formula  space group  system  measured  functional  remark  result
ordered Hf0.5Zr0.5SiSe4  #82  -  -  PBEsol  -  volume 21.5 Å³/atom
Mg7In4Sn  P-3m1  neutral In vacancy (site 1 of 2), 48-atom cell, from the pure elements  -  PBEsol  doubtful  defect formation energy 1.08 eV
NaGeCl3  #161  neutral V_Cl defect, 30-atom supercell  -  HSE06  -  theoretical widest gap near the Fermi level 2.253 eV; theoretical gap between filled and empty levels 1.997 eV; net spin moment of the cell 1 μB; largest spin moment on one atom 0.360 μB
Ni2CaP4  #70  (100) facet, thickness t = 5.1 Å  -  HISS  -  density of states within about 0.2 eV of the Fermi level 0.286 states/eV per atom
ordered Nb2CSi0.5Ge0.5  #187  -  -  OFR2  -  density of states within about 0.4 eV of the Fermi level 0.390 states/eV per atom
manganese disulphide (MnS2)  #186  -  MnS2 (pyrite, Pa-3): ordered moment 5 μB (for Mn)  LDA  -  density of states within about 0.2 eV of the Fermi level 0.622 states/eV per atom; spin polarisation near the Fermi level -10.39 %; largest spin moment on one atom 2.571 μB
Rh2YCa  #123  -  -  PET-OMat-S (machine-learned potential)  -  volume 20.3 Å³/atom
CrMo2NbN4  #156  -  -  HSE12s  doubtful: the cell isn't fully relaxed  density of states within about 0.4 eV of the Fermi level 0.396 states/eV per atom
SnGa2Mn2  #164  (0001) facet, thickness t = 5.0 Å  -  optPBE-vdW  -  net moment 1.43 μB/atom
Cu2AgPS4  #31  Se_S defect (site 1 of 3), 1/16 substitution  -  r²SCAN  -  lattice constant a 7.656 Å; lattice constant b 6.310 Å; lattice constant c 6.185 Å; mean distance from the doped site to its 4 nearest neighbours 2.419 Å; change in volume per atom 1.132 %
GaCsCl3  #2  (010) facet, thickness t = 13.3 Å  -  PBEsol  -  electron affinity 2.11 eV
PtRh2Ir  #123  (110) facet, thickness t = 3.8 Å  -  HSEsol+SOC  -  work function 5.61 eV
IrFeYSi2  #119  Al_Fe defect, 1/5 substitution  -  r²SCAN  -  lattice constant a 4.012 Å; lattice constant c 9.838 Å; mean distance from the doped site to its 4 nearest neighbours 2.508 Å; change in volume per atom 1.185 %
CoAg3Al3  R3m  (11-20) surface, 7.1 Å film  -  r²SCAN  doubtful: the cells may differ in a second way, such as a distortion that only some of them made, so their differences needn't come from the stated change  mean distance to the nearest neighbour 2.554 Å
AlCo2Si2  #164  Mg_Si defect, 25% Mg doping  -  HSE06  -  density of states within about 0.4 eV of the Fermi level 0.452 states/eV per atom
chalcopyrite-type ZGP  -  Bi_Zn defect, 1/10 substitution  undoped ZnGeP2 (I-42d): band gap 2.0 eV (single crystal, absorption edge and electroreflectance)  HSE06  -  theoretical widest gap near the Fermi level 1.241 eV; theoretical gap between filled and empty levels 0.000 eV
Ni2Co5Fe  #139  (100) facet, thickness t = 6.9 Å  -  r²SCAN+rVV10  doubtful: it includes the strain energy of another functional's geometry  surface energy 2.77 J/m2
ScAgGa  P-6m2  neutral Ag-on-Ga antisite, 36-atom cell, from the pure elements  -  PBEsol  -  defect formation energy 1.06 eV
Pt5AgSi  P4/mmm  As substituting for Si, 1 in 4  -  PBEsol  -  density of states within about 0.4 eV of the Fermi level 0.725 states/eV per atom
MnSrSi  -  (100)-oriented film, ≈10-Å-thick layer, indices in the ordered crystal's lattice basis  -  HSE12  -  net moment 1.10 μB/atom
ordered Cr3Sn0.5Si0.5  #200  -  -  r²SCAN+rVV10  -  volume 12.3 Å³/atom
Sc2Pd3Sn2  R3m  neutral Sc vacancy (11-fold site), 28-atom cell  -  r²SCAN  -  density of states within about 0.4 eV of the Fermi level 0.584 states/eV per atom
Ca2Mg3La  P4/mmm  (110) surface, 11.0 Å film  -  PBEsol  -  surface energy 0.71 J/m2
LaBSiO5  #144  neutral V_O defect (site 3 of 5), 24-atom supercell  -  AM05  -  theoretical widest gap near the Fermi level 3.413 eV; theoretical gap between filled and empty levels 3.413 eV